| Crystal | Symmetry | Case | expt. | Method | Volume [Å³ per atom] |
|---|---|---|---|---|---|
| rhombohedral InN2Y | No. 166 | - | - | PBEsol | 13.4 |
| orthorhombic Co3Pd | No. 44 | uniaxial strain ε = -3% along [100] | - | SevenNet-0 (machine-learned potential) | 12.1 |
| h-tungsten(VI) oxide | No. 191 | uniaxial strain ε = +0.8% along [0001] | unstrained WO3 (P6/mmm): volume = 14.99 Å³/atom (diffraction) | PBEsol | 15.2 |
| Co2Cu | I4/mcm | at 12 GPa | - | PBE | 11.2 |
| tetragonal perovskite BTO | - | uniaxial strain ε = -1.2% along [110] | unstrained BaTiO3 (P4mm): volume = 12.86 Å³/atom (diffraction) | SevenNet-l3i5 (machine-learned potential) | 13.4 |
| cubic MnSn | No. 198 | - | - | rev-vdW-DF2 | 16.8 |
| L12 AuCu3 | Pm-3m | - | volume = 13.08 Å³/atom (diffraction) | PW91 | 13.5 |
| LiAg3 | I4/mmm | +1.5% biaxial strain in the (001) plane | - | PBE | 17.3 |
| rhombohedral AuPt | No. 166 | - | - | PBEsol | 16.1 |
| cubic LaAlO3 | Pm-3m | - | volume = 11.08 Å³/atom (diffraction) | PBEsol+D3(BJ) | 10.6 |
| NbReS3Te | P3m1 | - | - | PBE+D3(BJ) | 19.7 |
| InAlPAs | R3m | - | - | PET-OMat-S (machine-learned potential) | 24.9 |